We ran PET-MAD-S 1.6 (machine-learned potential) on A15 Nb3Si (Pm-3n) (-0.5% uniaxial strain along [110]) and found that its atomic volume is 16.6 A^3/atom. In experiments on unstrained Nb3Si (Pm-3m), the volume is 18.79 Å³/atom (diffraction). When Ti2Sn (P63/mmc) (+1.5% biaxial strain in the (0001) plane) is calculated with r2SCAN+SOC, the atomic volume is 18.6 A^3/atom. Experiment gives unstrained Ti2Sn (P63/mmc) a volume of 17.81 Å³/atom (diffraction). We ran r2SCAN meta-GGA on Cd2GeSiAs4 (#82) (at a pressure of 6 GPa) and found that its atomic volume is 22.8 A^3/atom. We ran SCAN on cubic boron nitride (uniaxially strained by +1.2% along [111]) and found that its atomic volume is 5.9 A^3/atom. As measured, unstrained BN (F-43m) has a volume of 5.91 Å³/atom (diffraction). When Ru2O3 (ruthenium(III) oxide) (#71) is calculated with SevenNet-l3i5 (machine-learned potential), the atomic volume is 11.4 A^3/atom. When Lu2Al2GaN5 (#166) is calculated with r2SCAN meta-GGA, the atomic volume is 10.5 A^3/atom. We ran SCAN on antiperovskite Sr3SnO (uniaxially strained by +1.6% along [001]) and found that its atomic volume is 27.4 A^3/atom. We ran DFT-LDA on Cs2HgF5 (#123) and found that its atomic volume is 20.2 A^3/atom. We ran SevenNet-0 (machine-learned potential) on Sc3SeS (P2/m) and found that its atomic volume is 20.8 A^3/atom. When K3BAsP (Cc) is calculated with BEEF-vdW, the atomic volume is 31.5 A^3/atom. We ran r2SCAN+rVV10 on Sn2HfS2Se4 (#156) and found that its atomic volume is 24.9 A^3/atom. When Ru2GeSn (#123) is calculated with r2SCAN+rVV10, the atomic volume is 14.9 A^3/atom. We ran rMS-RPBEl on CsRbPb2Cl6 (#31) (remark: doubtful: it relaxed to a cell whose proportions differ from the given one's by over 8%) and found that its atomic volume is 38.0 A^3/atom. When Mg2AuAlTe4 (#121) is calculated with r2SCAN meta-GGA, the atomic volume is 31.8 A^3/atom. We ran r2SCAN+D4 on zincite (zinc oxide) ((10-10) biaxial strain, ε = -1.5%) and found that its atomic volume is 11.6 A^3/atom. As measured, unstrained ZnO (P63mc) has a volume of 11.80 Å³/atom (diffraction). When PtAu (R-3m) is calculated with DFT-LDA, the atomic volume is 15.7 A^3/atom.